Computed values

BeP2O6 (beryllium metaphosphate) (#9) / a learned potential, on a structure that the potential relaxed and DFT didn't / MLIP-relaxed volume (no DFT relaxation): 14.72 Å³/atom / ΔE_f with both energy and relaxation from an ML potential instead of DFT: -2.620 eV/atom / energy relative to competing phases from a machine-learning potential, on a geometry optimized with the potential but not with DFT: 27 meV/atom; vs experimental value: BeP2O6 (P21/c): volume 11.51 Å³/atom (diffraction)
TcAs (#187) / a learned potential, on a structure that the potential relaxed and DFT didn't / MLIP-relaxed volume (no DFT relaxation): 15.66 Å³/atom / ΔE_f with both energy and relaxation from an ML potential instead of DFT: -0.112 eV/atom / energy relative to competing phases from a machine-learning potential, on a geometry optimized with the potential but not with DFT: 172 meV/atom
Sc2Hf3Si3 (#193) / a learned potential, on a structure that the potential relaxed and DFT didn't / MLIP-relaxed volume (no DFT relaxation): 18.35 Å³/atom / ΔE_f with both energy and relaxation from an ML potential instead of DFT: -0.778 eV/atom / energy relative to competing phases from a machine-learning potential, on a geometry optimized with the potential but not with DFT: 24 meV/atom
Pt4ZnInSi (#123) / a learned potential, on a structure that the potential relaxed and DFT didn't / MLIP-relaxed volume (no DFT relaxation): 15.36 Å³/atom / ΔE_f with both energy and relaxation from an ML potential instead of DFT: -0.565 eV/atom / energy relative to competing phases from a machine-learning potential, on a geometry optimized with the potential but not with DFT: 51 meV/atom
MnSn2F6 (#37) / a learned potential, on a structure that the potential relaxed and DFT didn't / MLIP-relaxed volume (no DFT relaxation): 15.01 Å³/atom / ΔE_f with both energy and relaxation from an ML potential instead of DFT: -2.541 eV/atom / energy relative to competing phases from a machine-learning potential, on a geometry optimized with the potential but not with DFT: 33 meV/atom
Li4CN2F2 (#10) / a learned potential, on a structure that the potential relaxed and DFT didn't / MLIP-relaxed volume (no DFT relaxation): 10.14 Å³/atom / ΔE_f with both energy and relaxation from an ML potential instead of DFT: -1.771 eV/atom / energy relative to competing phases from a machine-learning potential, on a geometry optimized with the potential but not with DFT: 56 meV/atom
Li2PtP (F-43m) / a learned potential, on a structure that the potential relaxed and DFT didn't / MLIP-relaxed volume (no DFT relaxation): 12.23 Å³/atom / ΔE_f with both energy and relaxation from an ML potential instead of DFT: -0.651 eV/atom / energy relative to competing phases from a machine-learning potential, on a geometry optimized with the potential but not with DFT: 81 meV/atom
Pt3CdGa5 (P3m1) / a learned potential, on a structure that the potential relaxed and DFT didn't / MLIP-relaxed volume (no DFT relaxation): 17.85 Å³/atom / ΔE_f with both energy and relaxation from an ML potential instead of DFT: -0.531 eV/atom / energy relative to competing phases from a machine-learning potential, on a geometry optimized with the potential but not with DFT: 53 meV/atom
MgPdSb (P63mc) / a learned potential, on a structure that the potential relaxed and DFT didn't / MLIP-relaxed volume (no DFT relaxation): 20.14 Å³/atom / ΔE_f with both energy and relaxation from an ML potential instead of DFT: -0.581 eV/atom / energy relative to competing phases from a machine-learning potential, on a geometry optimized with the potential but not with DFT: 104 meV/atom
La2Cd (#140) / a learned potential, on a structure that the potential relaxed and DFT didn't / MLIP-relaxed volume (no DFT relaxation): 31.64 Å³/atom / ΔE_f with both energy and relaxation from an ML potential instead of DFT: -0.173 eV/atom / energy relative to competing phases from a machine-learning potential, on a geometry optimized with the potential but not with DFT: 58 meV/atom
Li2Ca3C4 (#139) / a learned potential, on a structure that the potential relaxed and DFT didn't / MLIP-relaxed volume (no DFT relaxation): 15.73 Å³/atom / ΔE_f with both energy and relaxation from an ML potential instead of DFT: -0.045 eV/atom / energy relative to competing phases from a machine-learning potential, on a geometry optimized with the potential but not with DFT: 134 meV/atom
Ag3O (R-3c) / a learned potential, on a structure that the potential relaxed and DFT didn't / MLIP-relaxed volume (no DFT relaxation): 15.39 Å³/atom / ΔE_f with both energy and relaxation from an ML potential instead of DFT: 0.086 eV/atom / energy relative to competing phases from a machine-learning potential, on a geometry optimized with the potential but not with DFT: 157 meV/atom; vs experimental value: Ag3O (P-31m): volume 15.16 Å³/atom (diffraction)
Li3BO3 (lithium orthoborate) (#62) / a learned potential, on a structure that the potential relaxed and DFT didn't / MLIP-relaxed volume (no DFT relaxation): 9.17 Å³/atom / ΔE_f with both energy and relaxation from an ML potential instead of DFT: -2.504 eV/atom / energy relative to competing phases from a machine-learning potential, on a geometry optimized with the potential but not with DFT: 35 meV/atom; vs experimental value: Li3BO3 (P21/c): volume 8.74 Å³/atom (diffraction)
BAsO4 (boron arsenate) (#199) / a learned potential, on a structure that the potential relaxed and DFT didn't / MLIP-relaxed volume (no DFT relaxation): 12.81 Å³/atom / ΔE_f with both energy and relaxation from an ML potential instead of DFT: -1.912 eV/atom / energy relative to competing phases from a machine-learning potential, on a geometry optimized with the potential but not with DFT: 59 meV/atom; vs experimental value: BAsO4 (P3121): volume 10.25 Å³/atom (diffraction)
PbO (lead(II) oxide) (#88) / a learned potential, on a structure that the potential relaxed and DFT didn't / MLIP-relaxed volume (no DFT relaxation): 21.65 Å³/atom / ΔE_f with both energy and relaxation from an ML potential instead of DFT: -1.064 eV/atom / energy relative to competing phases from a machine-learning potential, on a geometry optimized with the potential but not with DFT: 68 meV/atom; vs experimental value: PbO (P4/nmm): volume 19.83 Å³/atom (295 K, diffraction); PbO (litharge, P4/nmm): formation enthalpy -217.3 kJ/mol (298 K)
Hf2Mo2ReCu (#12) / a learned potential, on a structure that the potential relaxed and DFT didn't / MLIP-relaxed volume (no DFT relaxation): 16.80 Å³/atom / ΔE_f with both energy and relaxation from an ML potential instead of DFT: -0.142 eV/atom / energy relative to competing phases from a machine-learning potential, on a geometry optimized with the potential but not with DFT: 76 meV/atom
TiGe2F8 (#5) / a learned potential, on a structure that the potential relaxed and DFT didn't / MLIP-relaxed volume (no DFT relaxation): 14.45 Å³/atom / ΔE_f with both energy and relaxation from an ML potential instead of DFT: -2.755 eV/atom / energy relative to competing phases from a machine-learning potential, on a geometry optimized with the potential but not with DFT: 38 meV/atom
CsTa2NTe2 (#123) / a learned potential, on a structure that the potential relaxed and DFT didn't / MLIP-relaxed volume (no DFT relaxation): 25.05 Å³/atom / ΔE_f with both energy and relaxation from an ML potential instead of DFT: -0.798 eV/atom / energy relative to competing phases from a machine-learning potential, on a geometry optimized with the potential but not with DFT: 178 meV/atom
Ag9O4 (#166) / a learned potential, on a structure that the potential relaxed and DFT didn't / MLIP-relaxed volume (no DFT relaxation): 16.00 Å³/atom / ΔE_f with both energy and relaxation from an ML potential instead of DFT: 0.016 eV/atom / energy relative to competing phases from a machine-learning potential, on a geometry optimized with the potential but not with DFT: 89 meV/atom
LuOCl (P4/nmm) / a learned potential, on a structure that the potential relaxed and DFT didn't / MLIP-relaxed volume (no DFT relaxation): 15.75 Å³/atom / ΔE_f with both energy and relaxation from an ML potential instead of DFT: -3.433 eV/atom / energy relative to competing phases from a machine-learning potential, on a geometry optimized with the potential but not with DFT: 57 meV/atom; vs experimental value: LuOCl (phase not stated): formation enthalpy -227 kcal/mol (298 K)
Zr2NF2 (R-3m) / a learned potential, on a structure that the potential relaxed and DFT didn't / MLIP-relaxed volume (no DFT relaxation): 13.14 Å³/atom / ΔE_f with both energy and relaxation from an ML potential instead of DFT: -2.588 eV/atom / energy relative to competing phases from a machine-learning potential, on a geometry optimized with the potential but not with DFT: 189 meV/atom
Cs2RbPt2Ge2Br (#63) / a learned potential, on a structure that the potential relaxed and DFT didn't / MLIP-relaxed volume (no DFT relaxation): 34.70 Å³/atom / ΔE_f with both energy and relaxation from an ML potential instead of DFT: -0.696 eV/atom / energy relative to competing phases from a machine-learning potential, on a geometry optimized with the potential but not with DFT: 66 meV/atom
Sc5ZrReRu (#8) / a learned potential, on a structure that the potential relaxed and DFT didn't / MLIP-relaxed volume (no DFT relaxation): 20.79 Å³/atom / ΔE_f with both energy and relaxation from an ML potential instead of DFT: -0.166 eV/atom / energy relative to competing phases from a machine-learning potential, on a geometry optimized with the potential but not with DFT: 95 meV/atom
SrIn8 (#139) / a learned potential, on a structure that the potential relaxed and DFT didn't / MLIP-relaxed volume (no DFT relaxation): 26.51 Å³/atom / ΔE_f with both energy and relaxation from an ML potential instead of DFT: -0.155 eV/atom / energy relative to competing phases from a machine-learning potential, on a geometry optimized with the potential but not with DFT: 34 meV/atom